Calculated properties

- MgRh$_{2}$Si (Cmcm, No. 63), neutral Si vacancy defect, supercell of 24 atoms: rev-vdW-DF2 density of states N(E) averaged over approximately E$_{F}$ ± 0.4 eV 0.600 states/eV per atom
- (11$\bar{2}$0)-oriented MgS$_{3}$SeZn$_{3}$ surface (P3m1, No. 156), 5.8 Å thick film: LDA EA 3.85 eV
- Ag$_{4}$Au$_{3}$Sn$_{2}$ (C2/m, No. 12): HSE06 density of states N(E) averaged over approximately E$_{F}$ ± 0.4 eV 0.266 states/eV per atom
- LaZn5Ga7 (C2), neutral La-on-Ga antisite (next to 7 Ga, 1 La and 6 Zn), 26-atom cell: HLE17 density of states N(E) averaged over approximately E$_{F}$ ± 0.4 eV 0.517 states/eV per atom
- HfW2RuO8 (Cmm2), Cl substituting for O (site 1 of 4), 1 in 16: r2SCAN density of states N(E) averaged over approximately E$_{F}$ ± 0.4 eV 0.376 states/eV per atom
- GeHfPt (P31m, No. 157), Ir replacing Pt, 1/9 substitution: rev-vdW-DF2 (remark: doubtful: the cells may differ in a second way, such as a distortion that only some of them made, so their differences needn't come from the stated change) density of states N(E) averaged over approximately E$_{F}$ ± 0.4 eV 0.366 states/eV per atom
- CrFe$_{4}$Rh (F$\bar{4}$3m, No. 216), neutral Fe vacancy defect, supercell of 24 atoms: HLE17 density of states N(E) averaged over approximately E$_{F}$ ± 0.4 eV 0.867 states/eV per atom, spin polarization near the Fermi level -27.07 %, net magnetic moment of the simulation cell (spin only) 60.64 μB, maximum local spin moment 3.809 μB
- CaCoGa$_{4}$ (Cmcm, No. 63): vdW-DF density of states N(E) averaged over approximately E$_{F}$ ± 0.4 eV 0.599 states/eV per atom
- AuNi$_{4}$Sc (F$\bar{4}$3m, No. 216): r2SCAN Hill-averaged Poisson ratio 0.293, longitudinal sound speed in the polycrystalline material 5.401 km/s, transverse elastic wave velocity in the polycrystal 2.924 km/s, elastic Debye temperature θ$_{D}$ 414.9 K
- (10$\bar{1}$0)-oriented Ag$_{3}$AuSe$_{2}$ surface (R32, No. 155), 6.3 Å thick film: HSE06 calculated direct band gap 1.879 eV [measured: bulk Ag3AuSe2 (I4132): band gap = 0.9 eV (powder, diffuse reflectance)]
- (1 0 0)-oriented HfNiRuSi$_{2}$ surface (I$\bar{4}$m2, No. 119), 5.7 Å thick film: LDA density of states N(E) averaged over approximately E$_{F}$ ± 0.2 eV 0.775 states/eV per atom
- Li3UO4 (I4/mmm): r2SCAN (remark: doubtful: it includes the strain energy of another functional's geometry) ΔE$_{f}$ -2.90 eV atom⁻¹
- CN$_{2}$NbTa$_{2}$ (Cm, No. 8), W replacing Ta (site 2 of 4), 1/12 substitution: r2SCAN+SOC substitutional energy 0.60 eV
- (1 1 0)-oriented HfPdTaTi surface (P4mm, No. 99), 4.6 Å thick film: mBEEF (remark: doubtful: it includes the strain energy of another functional's geometry) surface energy σ 1.86 J m⁻²
- Sc2InS (R3m), (11-20) surface, 7.0 Å film: vdW-DF3-opt2 surface energy σ 1.25 J m⁻²
- La$_{2}$Nb$_{2}$O$_{5}$S$_{2}$ (I4/mmm, No. 139), neutral B interstitial defect, 33-atom host supercell, chemical potentials taken from the elemental phases: r2SCAN energy of formation 1.14 eV
- A15 niobium-germanium, Zn replacing Nb, 1/24 substitution: r2SCAN density of states N(E) averaged over approximately E$_{F}$ ± 0.4 eV 0.843 states/eV per atom
- GeHfO$_{8}$Sn$_{2}$ (Cmmm, No. 65): r2SCAN unit-cell parameter a 6.621 Å, unit-cell parameter b 6.647 Å, c 6.268 Å
- O$_{4}$SSe$_{3}$Te$_{4}$ (Cm, No. 8): r2SCAN+D3(BJ) atomic volume 20.1 A^3/atom
- O$_{3}$Sn$_{2}$Zn (Pmn2$_{1}$, No. 31): HLE16 electron effective mass m* 0.65 m_0
- CoCuPt (I4mm, No. 107): N12 density of states N(E) averaged over approximately E$_{F}$ ± 0.2 eV 0.975 states/eV per atom, mean Fermi speed 3.165 10⁵ m/s, spin polarization near the Fermi level -64.41 %, maximum local spin moment 1.633 μB
- CdZn3O4 (R-3m): r2SCAN unit-cell parameter a 3.086 Å, c 30.55 Å
- tetragonal zircon bismuth vanadate: HSE06+BSE exciton binding energy (lowest direct state) 0.486 eV, lowest bright exciton energy 3.375 eV, BSE refractive index at 589 nm 2.446 [measured: BiVO4 (phase not stated): refractive index = 2.45 (single crystal, at 670 nm, mean refractive index)]
- W3TaMo2Al2 (Pmm2): HSE06 ΔE$_{f}$ -0.17 eV atom⁻¹